Crystal & Space group & Functional & Mean atomic volume [Å³/atom] & experiment \\
\hline
KIrAs & P4/nmm & DFT (r2SCAN) & 28.7 & - \\
Ag$_3$BO$_3$ & R32, No. 155 & r²SCAN+rVV10 & 13.0 & volume 13.59 Å³/atom (diffraction) \\
SiP$_6$SeCl$_2$ & P2$_1$/c, No. 14 & r²SCAN+rVV10 & 23.7 & - \\
HfSe3 & P21/m & optB86b-vdW & 23.4 & - \\
NiMn$_4$O$_5$ & I4/m, No. 87 & r²SCAN+U & 10.6 & - \\
Fe1 O9 Re1 Sr3 V1 & P3m1 & DFT (r2SCAN) & 11.9 & - \\
Rh$_3$Sn$_2$Ge & P-6, No. 174 & DFT (r2SCAN) & 18.4 & - \\
InTi$_2$O$_5$ & C2/m, No. 12 & DFT (r2SCAN) & 12.6 & - \\
Sr2PtAu & Fm-3m & r²SCAN+rVV10 & 25.4 & - \\
Ca$_2$Zr$_7$O$_{16}$ & R-3, No. 148 & DFT (r2SCAN) & 12.4 & - \\
Ag$_6$MoSiO$_8$ & I4$_1$/amd, No. 141 & DFT (r2SCAN) & 14.2 & - \\
LiCuFeSnS4 & Pm & DFT (r2SCAN) & 19.5 & - \\
Sc$_3$Al$_3$C$_2$O$_5$ & P6$_3$/mmc, No. 194 & r²SCAN+rVV10 & 11.1 & - \\
Cu$_2$BeSiTe$_4$ & I-4, No. 82 & r²SCANh & 25.0 & - \\
SnSO4 & Pnma & DFT (r2SCAN) & 14.9 & volume 13.87 Å³/atom (diffraction) \\
ScAl16N17 & Cmc21 & DFT (r2SCAN) & 10.6 & - \\
LiCo$_2$B$_2$ & I4/mmm, No. 139 & DFT (r2SCAN) & 9.2 & - \\
Li2TiPdAg10B4 & P3m1 & DFT (r2SCAN) & 14.3 & - \\
Bi$_7$Te & P-3m1, No. 164 & r²SCAN+rVV10 & 35.3 & - \\
ordered Mg$_{0.5}$Cd$_{0.5}$ & Pmma, No. 51 & DFT (r2SCAN) & 20.8 & volume 21.31 Å³/atom (diffraction) \\
Li$_2$TiS$_3$ & C2/c, No. 15 & DFT (r2SCAN) & 16.4 & - \\
SiO$_2$ & Pm, No. 6 & DFT (r2SCAN) & 15.1 & SiO2 (P3221): volume 12.56 Å³/atom (298 K, diffraction) \\
K$_2$Cr$_3$Hf$_4$Si$_3$O$_{24}$ & C2, No. 5 & PBE0 & 16.0 & - \\
LaZn$_2$NbN$_4$ & I-42m, No. 121 & DFT (r2SCAN) & 13.6 & - \\